compound	symmetry	system	functional	remark	result	lab value
Ag3PTe4	I-42m	-	PET-OMat-S (machine-learned potential)	-	lowest optical phonon at the zone centre (negative if imaginary) 26.70 cm⁻¹	-
WZrCB	R3m	+2.25% shear strain between [0001] and [1-100]	rev-vdW-DF2	-	density of states within about 0.2 eV of the Fermi level 0.407 states/eV per atom; mean Fermi velocity 4.413 10⁵ m/s; energy relative to the unstrained cell 4.062 meV/atom; shear stress 4.827 GPa	-
RuSi$_{2}$	Fm-3m	-	PBEsol	-	density of states within about 0.2 eV of the Fermi level 0.731 states/eV per atom; mean Fermi velocity 5.774 10⁵ m/s	-
CdZnSSe	P3m1	-3% biaxial strain in the (0001) plane, other dimensions held	HSE06@PBE	-	theoretical band gap 1.31 eV	Cd0.5Zn0.5S0.5Se0.5 (wurtzite, P63mc): band gap = 2.43 eV (film, 300 K, optical transmission)
t-Te	-	-	PET-MAD-S 1.6 (machine-learned potential)	doubtful: it relaxed to a cell whose proportions differ from the given one's by over 8%	shear modulus (Hill average) 8.04 GPa; Young's modulus (Hill average) 20.95 GPa; elastic constant C11 22.50 GPa; elastic constant C12 8.95 GPa; elastic constant C13 17.64 GPa; elastic constant C33 45.05 GPa	shear modulus = 15.7 GPa (A8), Young's modulus = 41 GPa, C11 = 32.57 GPa (single crystal), C12 = 8.45 GPa (single crystal), C13 = 24.5 GPa (single crystal), C33 = 72.2 GPa (trigonal, single crystal)
Al$_{2}$InAs$_{3}$	P3m1	-	PBEsol	-	bulk modulus 66 GPa	-
Ta2W2CN3	P3m1	-	MACE-MPA-0 (machine-learned potential)	without LO-TO splitting	highest zone-center phonon frequency 512 cm⁻¹	-
ordered Li$_{2}$HgSi$_{0.5}$Ge$_{0.5}$O$_{4}$	Pm	-	HSE06@PBE	-	theoretical band gap 2.90 eV	-
NbAs	I4$_{1}$md	-	PET-OMat-S+D3(BJ) (machine-learned potential)	-	volume 17.2 Å³ per atom	volume = 17.39 Å³/atom (diffraction)
MoTaS$_{4}$	P-6m2	-	PBE	doubtful: it includes the strain energy of another functional's geometry	formation energy -1.02 eV per atom	-
Gd$_{2}$Ge$_{3}$N$_{4}$O$_{3}$	P-42$_{1}$m	-	PBE+U	-	volume 13.7 Å³ per atom	-
Sn$_{2}$Cu$_{3}$V$_{3}$	P-6m2	-	MACE-MPA-0 (machine-learned potential)	without LO-TO splitting	highest zone-center phonon frequency 220 cm⁻¹	-
Zn$_{3}$S$_{2}$Se	P3m1	-2.4% biaxial strain in the (11-20) plane	PBE	-	mean electron effective mass 0.15 electron masses	-
Co2HfGa2	I4/mmm	-	SevenNet-l3i5 (machine-learned potential)	-	volume 14.6 Å³ per atom	-
WS$_{2}$	Pnma	-	GFN1-xTB (tight binding)	-	density of states within about 0.4 eV of the Fermi level 0.546 states/eV per atom; energy relative to the P42/mnm structure 94.40 meV/atom	-
zincblende BeSe	F-43m	+1% uniaxial strain along [110]	PBEsol	-	static dielectric constant 7.8	-
ordered Cu$_{2}$Sn$_{0.5}$Si$_{0.5}$O$_{4}$	P2/m	-	SevenNet-0 (machine-learned potential)	-	volume 11.2 Å³ per atom	-
hexagonal Na$_{3}$Sb	-	-0.8% biaxial strain in the (0001) plane	PBEsol	-	strain normal to the (0001) plane 0.153 %	-
MgGeN$_{2}$	P2$_{1}$/c	+2% biaxial strain in the (010) plane	revTPSS	-	mean electron effective mass 0.23 electron masses	-
Na$_{2}$TeCl$_{3}$Br$_{3}$	R3m	-	HSE03	-	theoretical smallest direct gap 2.982 eV	-
ZrSiGe$_{2}$	P3m1	-	LDA	-	density of states within about 0.2 eV of the Fermi level 0.492 states/eV per atom; mean Fermi velocity 2.080 10⁵ m/s	-
PbSi$_{4}$Ge$_{5}$	I-4m2	-	GFN1-xTB (tight binding)	without LO-TO splitting	highest zone-center phonon frequency 317 cm⁻¹	-
SnSiO4	P-421m	+0.75% biaxial strain in the (001) plane	PBE	-	mean electron effective mass 0.26 electron masses	-
Sn$_{3}$HfS$_{8}$	I-42m	-	r2SCAN	-	volume 21.8 Å³ per atom	-
cubic TiBaO$_{3}$	-	-3.6% uniaxial strain along [111], other dimensions held	PBEsol	-	theoretical smallest direct gap 1.669 eV	unstrained TiBaO3 (Pm-3m): band gap = 3.41 eV (thermal gap from high-temperature equilibrium conductivity (above 600 C), conductivity minimum vs PO2)
CuCsI$_{3}$	C222$_{1}$	-	rSCAN	-	theoretical band gap 0.17 eV	-
Li$_{4}$AsH	I4$_{1}$/a	-	r²SCAN+D4	-	static dielectric constant 17.5	-
Fe3C2Ge	P63/mmc	-	LAK	doubtful	volume 10.3 Å³ per atom	-
ReVSe$_{4}$	P-6m2	at 3 GPa	rev-vdW-DF2	-	change in volume -6.545 %	-
Ga$_{7}$BP$_{8}$	Pm	-	PBEsol	-	lowest optical phonon at the zone centre (negative if imaginary) 76.49 cm⁻¹	-
CdZnO2	P3m1	-	PBE	-	lattice constant a 3.433 Å; lattice constant c 17.02 Å; density 6.019 g/cm³; mean distance to the nearest neighbour 2.058 Å	-
AlCo$_{2}$W	P4/mmm	-	PBE	-	elastic constant C13 155.3 GPa; elastic constant C33 338.4 GPa; elastic constant C44 171.7 GPa; Poisson's ratio (Hill average) 0.247; longitudinal speed of sound in a polycrystal 6.109 km/s; transverse speed of sound in a polycrystal 3.539 km/s	-